First-principles data

Crystal, Symmetry, System, Method, Remark, Result, observed
cubic Be4TiV, F-43m, -, r2SCAN, -, DOS within ~0.4 eV of E_F 0.367 states/eV per atom; spin polarization P close to the Fermi level -49.22 %; highest spin moment of any atom 1.739 μB, -
monoclinic ordered In0.5Ga0.5Se, Pm, -, PBE+D3(BJ), -, heat of formation -0.50 eV atom⁻¹, -
Si2GeSn, R3m, "(11-20) surface, 4.1 Å film, hydrogen-capped", PET-MAD-S 1.6 (machine-learned potential), -, surface energy referenced to the bulk and molecular H2 0.277 J/m², -
Cd3SnTe4, P4/mmm, "Sb substituting for Sn, 1 in 4", r2SCAN, doubtful, DOS within ~0.4 eV of E_F 0.154 states/eV per atom, -
Ga5AlPAs5, Pm, "neutral As-on-Ga antisite (site 5 of 5), 24-atom cell, from the pure elements", MACE-MPA-0 (machine-learned potential), -, formation enthalpy 1.67 eV, -
monoclinic InGaAlN3, P21, -, PBE+D3, -, directionally averaged hole effective mass (harmonic mean) 0.467 m0, -
tetragonal SnSi2CGe2, I-4m2, "(100) face, 3.7 Å thin film", PET-OMAD-S (machine-learned potential), -, γ_surf 0.74 J/m², -
R8 Si, -, "(10-11) face, 15.1-Å-thick slab passivated with hydrogen", LDA, -, VBM depth below vacuum 4.25 eV, -
C54-TiSi2, -, "neutral Si vacancy, 36 atoms per supercell", r2SCAN, -, DOS within ~0.4 eV of E_F 0.414 states/eV per atom, -
Ga3AlGeO8, Cm, "neutral O vacancy (site 5 of 8), 26-atom cell", HSE06@PBE, -, calculated widest band gap in the vicinity of the Fermi level 2.616 eV; calculated E_LUMO − E_HOMO 2.616 eV, -
epsilon-InSe, -, "Bi replacing Se (site 1 of 2), x_Bi = 6.25%", r2SCAN, doubtful, net spin magnetization integrated over the cell 0.333 μB; highest spin moment of any atom 0.033 μB, -
InBP2, R3m, "(11-20) surface, 7.2 Å film", PBEsol, doubtful: it includes the strain energy of another functional's geometry, γ_surf 0.20 J/m², -
Cu3AgSO, R3m, -, MACE-MPA-0 (machine-learned potential), doubtful: it relaxed to a cell whose proportions differ from the given one's by over 8%, average volume per atom 17.7 A^3/atom, -
trigonal YBr, P-3m1, "2D sheet, 1-layer-thick film", rVV10, -, cleaving energy 0.29 J/m², -
orthorhombic HfZr2TiO8, Cmmm, "La replacing Zr, x_La = 25%", r2SCAN, -, calculated widest band gap in the vicinity of the Fermi level 2.863 eV; calculated E_LUMO − E_HOMO 0.000 eV, -
rhombohedral ordered Al0.75In0.25, R-3m, "neutral Al vacancy, (111)-oriented, in-plane biaxial strain of -1.5%, supercell size 36 atoms", PBE, -, DOS within ~0.4 eV of E_F 0.438 states/eV per atom, -
tetragonal RuRh2Co2, I4/mmm, "(110) face, 5.6 Å thin film", PBEsol, -, γ_surf 2.95 J/m², -
hexagonal FeGe, P6/mmm, -, PBE, -, cell parameter a 4.969 Å; unit-cell parameter c 4.059 Å; ρ 7.374 g/cc; mean NN distance 2.485 Å; minimum atomic pair distance r_min 2.485 Å, "a = 4.998, c = 4.051 Å (single crystal, 293 K, single-crystal X-ray diffraction)"
ScBiSb2Te6, -, 2D sheet, MACE-MPA-0+D3(BJ) (machine-learned potential), -, mean 2D Young's modulus 49.76 N/m; alloy formation energy referenced to the corresponding BiSbTe3 and ScSbTe3 sheets 5.055 meV/atom, -
hexagonal TaC, P63mc, "neutral C vacancy (site 1 of 2), supercell of 32 atoms, under carbon-rich conditions", PBEsol, -, formation enthalpy 1.29 eV, -
orthorhombic Ta6CN5, Amm2, "(010) face, 9.1 Å thin film", RPBE, -, DOS within ~0.2 eV of E_F 0.464 states/eV per atom, -
Pt, -, "(111)-oriented slab, approx. thickness 14 Å, Ru instead of the outermost Pt", PBEsol, -, mean NN distance 2.680 Å; thickness t measured between outermost atomic centres 11.05 Å; distance from a substituted site to the nearest host atom in the film 2.637 Å, -
cubic Y2Zr2O7, Fd-3m, "neutral Y vacancy, 44 atoms per supercell", r²SCAN+D3(BJ)-ATM, -, calculated widest band gap in the vicinity of the Fermi level 3.439 eV; calculated E_LUMO − E_HOMO 0.000 eV, -
trigonal MoSnSi, P3212, "(0001) face, 9.3 Å thin film", HSE03, -, calculated band gap 0.00 eV, -
orthorhombic ordered Mg0.8Zn0.2O, Immm, "(010) face, 8.4 Å thin film", rigid-ion Morse (force field), -, γ_surf 1.09 J/m², -
cubic In2Ge2O7, -, -, vdW-DF, -, calculated widest band gap in the vicinity of the Fermi level 1.474 eV; calculated E_LUMO − E_HOMO 1.474 eV, In2Ge2O7 (C2/m): band gap 4.43 eV
fluorite-type SrF2, -, "(111) face, 13.5 Å thin film", HSE06@PBE, -, conduction band minimum below the vacuum level 1.14 eV, -
orthorhombic InGaPAs, Pmn21, -, GFN1-xTB (tight binding), -, Voigt–Reuss–Hill shear modulus 27.74 GPa; polycrystalline Young's modulus (Hill) 72.77 GPa, -
Al4P3As, R3m, -, HSEsol, -, calculated widest band gap in the vicinity of the Fermi level 1.952 eV; calculated E_LUMO − E_HOMO 1.952 eV, -
MgMnZn2Cl8, -, 2D sheet, r2SCAN, -, highest spin moment of any atom 4.439 μB; alloy formation energy referenced to the corresponding MnZnCl4 and MgZnCl4 sheets 0.222 meV/atom, -
rhombohedral ordered AlP0.5Sb0.5, R3m, "(11-20) face, 8.2 Å thin film", rSCAN, doubtful: it includes the strain energy of another functional's geometry, γ_surf 0.64 J/m², -
tetragonal ordered Hf0.75Zr0.25O2, I-42m, "Si replacing Hf (site 1 of 2), 1 out of 6", HSE06@PBE, -, calculated widest band gap in the vicinity of the Fermi level 6.107 eV; calculated E_LUMO − E_HOMO 6.107 eV, -